DFT results

Compound  Symmetry  Case  Functional  Remark  Result  experimental value
ScGa2AlN4  Amm2  neutral gallium on the aluminum site (GaAl), 32-atom cell  r2SCAN+D3(BJ)-ATM  -  theoretical largest energy gap near the Fermi level 2.822 eV; theoretical highest occupied to lowest unoccupied eigenvalue gap 2.822 eV  -
La2YLu3O9  P3m1  S substituting for O (site 7 of 9), 2.78% S  HSE06  -  theoretical largest energy gap near the Fermi level 4.894 eV; theoretical highest occupied to lowest unoccupied eigenvalue gap 4.894 eV  -
CdCN2  R-3m  -  r2SCAN  -  theoretical largest energy gap near the Fermi level 2.782 eV; theoretical highest occupied to lowest unoccupied eigenvalue gap 2.782 eV  -
weberite (Na2MgAlF7)  -  -  PBE0  -  theoretical largest energy gap near the Fermi level 9.938 eV; theoretical highest occupied to lowest unoccupied eigenvalue gap 9.938 eV  -
Zn2BiVO6  P-1  -  HSE06  -  theoretical largest energy gap near the Fermi level 4.269 eV; theoretical highest occupied to lowest unoccupied eigenvalue gap 4.269 eV  band gap 2.4 eV (powder, diffuse reflectance)
chalcopyrite-type CuPN2  -  phosphorus-site arsenic (AsP), 1 in 10  HSE06  -  theoretical largest energy gap near the Fermi level 3.338 eV; theoretical highest occupied to lowest unoccupied eigenvalue gap 3.338 eV  -
MoN2  P-6m2  -  PBEsol  -  theoretical largest energy gap near the Fermi level 0.999 eV; theoretical highest occupied to lowest unoccupied eigenvalue gap 0.999 eV  -
SrCaMnO4  I4mm  neutral manganese on the strontium site (MnSr), 28-atom cell  TM  doubtful  theoretical largest energy gap near the Fermi level 0.375 eV; theoretical highest occupied to lowest unoccupied eigenvalue gap 0.212 eV  -
CsRbS2  Imm2  -  B3PW91  -  theoretical largest energy gap near the Fermi level 3.322 eV; theoretical highest occupied to lowest unoccupied eigenvalue gap 3.322 eV  -
InS  Pnnm  indium-site bismuth (BiIn), 1 in 16  r2SCAN  -  theoretical largest energy gap near the Fermi level 0.641 eV; theoretical highest occupied to lowest unoccupied eigenvalue gap 0.641 eV  undoped InS (orthorhombic, Pnnm): band gap 2.07 eV (4.2 K)
MnC4N6  P42/mnm  -  HSEsol  not the ground state  theoretical largest energy gap near the Fermi level 4.468 eV; theoretical highest occupied to lowest unoccupied eigenvalue gap 4.468 eV; Voigt–Reuss–Hill shear modulus 8.55 GPa; Hill-averaged Young's modulus 23.55 GPa; elastic stiffness constant C11 23.65 GPa; elastic stiffness constant C12 21.49 GPa  -
Mg4Zn4S7Se  Pm  neutral Zn vacancy (site 3 of 4), 32-atom cell  r2SCAN+D4  -  theoretical largest energy gap near the Fermi level 2.409 eV; theoretical highest occupied to lowest unoccupied eigenvalue gap 0.166 eV  -
Pb2Sn2Se3Te  Pmmm  -  CAM-B3LYP  doubtful  theoretical largest energy gap near the Fermi level 1.630 eV; theoretical highest occupied to lowest unoccupied eigenvalue gap 1.630 eV  -
P  -  substitutional arsenic (AsP) in a sheet, 1 in 48  HSE06  -  theoretical largest energy gap near the Fermi level 1.582 eV; theoretical highest occupied to lowest unoccupied eigenvalue gap 1.582 eV  -
RbScTl2Cl6  R3  Ni substituting for Tl (site 1 of 2), 1 in 6  PBEsol  doubtful  theoretical largest energy gap near the Fermi level 1.245 eV  -
ferroelectric LiNbO3  -  -  PBE0-1/3  -  theoretical largest energy gap near the Fermi level 6.707 eV; theoretical highest occupied to lowest unoccupied eigenvalue gap 6.707 eV  band gap 4.0 eV (approximate value)
H2MnAsO5  C2/c  neutral arsenic monovacancy (VAs), 36-atom cell  HSE06  not the ground state; doubtful  theoretical largest energy gap near the Fermi level 2.464 eV; theoretical highest occupied to lowest unoccupied eigenvalue gap 2.464 eV; net spin magnetisation per cell 11 μB; maximum local spin moment 3.174 μB  -
Hg3Zn4Te7  Cm  zinc-site aluminum (AlZn) (site 1 of 4), 1 in 12  r2SCAN  -  theoretical largest energy gap near the Fermi level 0.279 eV; theoretical highest occupied to lowest unoccupied eigenvalue gap 0.000 eV  -
Sn3Ge4S3Te4  Cm  -  MVS  -  theoretical largest energy gap near the Fermi level 0.499 eV; theoretical highest occupied to lowest unoccupied eigenvalue gap 0.499 eV  -
MnPS3  C2/m  -  HSE03  -  theoretical largest energy gap near the Fermi level 2.741 eV; theoretical highest occupied to lowest unoccupied eigenvalue gap 2.741 eV; maximum local spin moment 4.454 μB  band gap 3.0 eV (monoclinic), ordered moment 4.43 μB (monoclinic layered, antiferromagnetic, for Mn, neutron powder diffraction)
BaLaNiBiO6  Cm  -  HSE06  -  theoretical largest energy gap near the Fermi level 0.367 eV; theoretical highest occupied to lowest unoccupied eigenvalue gap 0.367 eV  -
FePO4  C222_1  iron-site cobalt (CoFe), 1 in 4  HSE06  not the ground state  theoretical largest energy gap near the Fermi level 3.048 eV; theoretical highest occupied to lowest unoccupied eigenvalue gap 3.048 eV; net spin magnetisation per cell 19 μB; maximum local spin moment 4.051 μB  -
MgCdTe2  Pmn2_1  neutral cadmium monovacancy (VCd), 32-atom cell  PBEsol  -  theoretical largest energy gap near the Fermi level 1.441 eV; theoretical highest occupied to lowest unoccupied eigenvalue gap 0.000 eV  -
NiAs-type MgTe  P63/mmc  Bi substituting for Mg, 1 in 24  LDA  -  theoretical largest energy gap near the Fermi level 0.999 eV; theoretical highest occupied to lowest unoccupied eigenvalue gap 0.000 eV  undoped MgTe (phase not stated): band gap 3.6 eV
wolframite-type InVO4  P2/c  -  HSEsol  -  theoretical largest energy gap near the Fermi level 2.999 eV; theoretical highest occupied to lowest unoccupied eigenvalue gap 2.999 eV  -
MgCu2SiS2Se2  C2  sulfur-site arsenic (AsS), 1 in 8  AM05  -  theoretical largest energy gap near the Fermi level 0.973 eV; theoretical highest occupied to lowest unoccupied eigenvalue gap 0.000 eV  -
CuGaCr4S8  F-43m  neutral copper self-interstitial (Cu_i), 28-atom cell  HSE03  not the ground state; doubtful: the moment doesn't fit the electron count, so bands are partly filled on this k-mesh  theoretical largest energy gap near the Fermi level 0.511 eV; theoretical highest occupied to lowest unoccupied eigenvalue gap 0.000 eV; net spin magnetisation per cell 24.5 μB; maximum local spin moment 3.211 μB  -
TlSnBr3  R3c  -  HSE06  -  theoretical largest energy gap near the Fermi level 1.930 eV; theoretical highest occupied to lowest unoccupied eigenvalue gap 1.930 eV  -
BiGaO3  Pmc2_1  bismuth-site magnesium (MgBi), 1 in 6  r2SCAN  -  theoretical largest energy gap near the Fermi level 3.363 eV; theoretical highest occupied to lowest unoccupied eigenvalue gap 0.000 eV  -
ScInN2  Pmmm  -  HSEsol  -  theoretical largest energy gap near the Fermi level 2.217 eV; theoretical highest occupied to lowest unoccupied eigenvalue gap 2.217 eV  -
AgCuHgSnS4  I-4  -  HSE06  -  theoretical largest energy gap near the Fermi level 0.904 eV; theoretical highest occupied to lowest unoccupied eigenvalue gap 0.904 eV  -
Ga4Al2PAs5  P1  neutral aluminum monovacancy (VAl) (site 1 of 2), 24-atom cell  PBEsol  -  theoretical largest energy gap near the Fermi level 0.650 eV; theoretical highest occupied to lowest unoccupied eigenvalue gap 0.000 eV  -